{"compound": "monoclinic Ag2MgGeTe4", "space_group": "Pc", "method": "r²SCAN+rVV10", "atomic volume [Å^3/atom]": 31.4}
{"compound": "monoclinic Ba2ZrO3(TeO3)", "space_group": "Cm", "method": "r²SCAN", "atomic volume [Å^3/atom]": 15.8}
{"compound": "SiTe2", "space_group": "P-3m1", "method": "vdW-DF-cx", "atomic volume [Å^3/atom]": 26.8}
{"compound": "orthorhombic Rb2In6As4Se", "space_group": "Fmm2", "method": "r²SCAN+rVV10", "atomic volume [Å^3/atom]": 30.2}
{"compound": "tetragonal HfNb2Cu", "space_group": "P4/nmm", "method": "r²SCAN", "atomic volume [Å^3/atom]": 17.4}
{"compound": "tetragonal LaOsGe3", "space_group": "I4mm", "method": "r²SCAN+rVV10", "atomic volume [Å^3/atom]": 19.9}
{"compound": "triclinic ZnGeO3", "space_group": "P1", "method": "r²SCAN", "atomic volume [Å^3/atom]": 9.5}
{"compound": "cubic Bi2OF3", "space_group": "Pn-3m", "method": "r²SCAN+rVV10", "atomic volume [Å^3/atom]": 15.9}
{"compound": "tetragonal ZnGeAs2", "space_group": "P-4m2", "method": "r²SCAN+rVV10", "atomic volume [Å^3/atom]": 22.2, "observed": "ZnGeAs2 (I-42d): volume = 22.40 Å³/atom (diffraction)"}
{"compound": "cubic Tl2Ta3O6(TeO3)F3", "space_group": "P213", "method": "r²SCAN", "atomic volume [Å^3/atom]": 15.8}
{"compound": "orthorhombic MgTeSe", "space_group": "Pmn21", "method": "optB86b-vdW", "atomic volume [Å^3/atom]": 26.5}
{"compound": "LiCu2Bi8Sb", "space_group": "P3m1", "method": "r²SCAN+rVV10", "atomic volume [Å^3/atom]": 29.8}